Calculated properties

Calculations on the HfZrMoZn(110) surface (F-43m) (film 9.3 angstroms in thickness) with PET-OMAD-S (machine-learned potential) yield a surface energy of 1.90 J/m2. With HSE06, we obtain for BaPbTa15O32 (R3) (remark: doubtful: the cell and its end members may not have kept one structure) an energy of mixing from Ba2Ta15O32 and Pb2Ta15O32 in the R-3 structure of 1.341 meV/atom. With rev-vdW-DF2, we obtain for TiTaWAl (F-43m) a density of states within about 0.4 eV of the Fermi level of 0.657 states/eV per atom. Calculations on TcF2Cl2 (Cmmm) with r2SCAN+rVV10 yield a lattice constant a of 6.789 Å, a lattice constant b of 7.232 Å and a lattice constant c of 3.558 Å. Calculations on a neutral Te vacancy in SnTe2 (P-3m1) (27-atom cell, Te-rich) with HSE06 (remark: doubtful: it includes the strain energy of another functional's geometry) yield a formation energy of 0.19 eV. With TASK, we obtain for Ag2GeSiS4 (Pmn21) an electron effective mass of 0.69 m_e. Calculations on the LiAuP2(010) surface (C2/m) (film 14.5 angstroms in thickness) with HSE06 yield a computed band gap of 0.00 eV. Calculations on a neutral V vacancy (next to 1 Co and 7 Mn) in V2Mn3CoSi2 (R3m) (32-atom cell, from the pure elements) with PET-OMat-S (machine-learned potential) yield a formation energy of 2.90 eV. With rVV10, we obtain for germanium(II) iodide (GeI2) (P63mc) a volume of 36.6 Å³/atom. Measurements on GeI2 (P-6m2) find a volume of 32.94 Å³/atom (diffraction). Calculations on ReNi4 (I4/m) with HSE06 yield a density of states within about 0.4 eV of the Fermi level of 0.417 states/eV per atom. Calculations on the TaSn2(0001) surface (P6422) (film 12.3 angstroms in thickness) with HSE06 yield a computed band gap of 0.00 eV. Calculations on a substitutional Pd impurity at the Au site (PdAu) in AuAg2 (Fddd) (site fraction 1/8) with HISS yield a density of states within about 0.4 eV of the Fermi level of 0.241 states/eV per atom. With SevenNet-0 (machine-learned potential), we obtain for a substitutional Mg impurity at the In site (MgIn) (site 2 of 4) in In4GaAlSb6 (Pmm2) (site fraction 1/8) a substitution energy of -0.44 eV. With RS-DDH, we obtain for Hg substituting for Al (next to 1 Cl) in Al2Te2ClI (Cm) (1 in 12) a computed widest gap near the Fermi level of 1.755 eV, a net spin moment of the cell of 1 μB and a largest spin moment on one atom of 0.424 μB. Calculations on 1T-vanadium(IV) selenide with OFR2 yield a density of states within about 0.4 eV of the Fermi level of 0.688 states/eV per atom, a spin polarisation near the Fermi level of 68.01 % and a largest spin moment on one atom of 1.221 μB. With HSE06, we obtain for the MgNiO3(0001) surface (R-3) (film 9.0 angstroms in thickness) a mean distance to the nearest neighbour of 1.864 Å, a distance between the film's outermost nuclei of 6.707 Å and a shortest distance between two atoms of 1.808 Å. Calculations on a neutral Te vacancy defect (VTe) (site 2 of 2) in Y8GaSb3Te4 (R-3m) (32-atom supercell, elemental reference states) with PET-MAD-S 1.6 (machine-learned potential) yield a formation energy of 4.27 eV. With EV93, we obtain for Hg substituting for Au (site 2 of 3) in Au5Cu6Zn (Immm) (1 in 15) a density of states within about 0.4 eV of the Fermi level of 0.295 states/eV per atom. Calculations on a neutral As vacancy defect (VAs) (site 3 of 4) in InAl5P2As4 (P1) (supercell size: 24 atoms) with DD-RSH-CAM (remark: doubtful) yield a net spin moment of the cell of 0.500 μB and a largest spin moment on one atom of 0.064 μB. With r2SCAN, we obtain for a substitutional Ag impurity at the Cd site (AgCd) (site 2 of 2) in CdZn2S3 (Cm) (site fraction 1/6) (remark: doubtful: the moment doesn't fit the electron count, so bands are partly filled on this k-mesh) a net spin moment of the cell of 0.677 μB and a largest spin moment on one atom of 0.123 μB. With r2SCAN, we obtain for a neutral Se vacancy defect (VSe) (site 3 of 5) in SnGe7Se7Te (Pmm2) (supercell size: 32 atoms) a net spin moment of the cell of 0.000 μB and a largest spin moment on one atom of 0.000 μB. Calculations on the K2VCl3F(010) surface (Immm) (film 4.9 angstroms in thickness) with HSE06 (remark: not the ground state) yield an electron affinity of 1.42 eV. Calculations on the Pb4SSe3(010) surface (C2/m) (film 4.3 angstroms in thickness) with PBEsol yield an ionization potential of 4.82 eV. With SG4, we obtain for the AgCu3(100) surface (P4/nmm) (film 6.8 angstroms in thickness) a density of states within about 0.2 eV of the Fermi level of 0.304 states/eV per atom. With PBEsol, we obtain for the RhCo3(0001) surface (P63/mmc) (film 8.1 angstroms in thickness) a magnetic moment of 1.55 μB/atom. Calculations on the SnTe3(100) surface (P4/nmm) (film 4.4 angstroms in thickness) with r2SCAN+SOC (remark: doubtful) yield a work function of 4.04 eV. With r2SCAN+D3(BJ), we obtain for VW3Se8 (Pmm2) a lattice constant a of 3.303 Å, a lattice constant b of 12.90 Å and a lattice constant c of 5.730 Å. With PBEsol, we obtain for Fe6ZrGe4 (R-3m) (remark: not the ground state) a transverse speed of sound in a polycrystal of 2.934 km/s and an elastic Debye temperature of 418.3 K. Calculations on Cd3Zn2Se2Te3 (Imm2) with r2SCAN+rVV10 yield a computed smallest direct gap of 1.095 eV. With MACE-MPA-0 (machine-learned potential), we obtain for the SrCo2Ga5(100) surface (Immm) (film 5.9 angstroms in thickness) a surface energy of 1.00 J/m2. Calculations on Mg4Hg6Te5S3Se2 (C2) with PBEsol yield a volume of 29.6 Å³/atom. Calculations on Sr4RhAg (C2/c) with PET-OMAD-S (machine-learned potential) yield a bulk modulus of 23 GPa.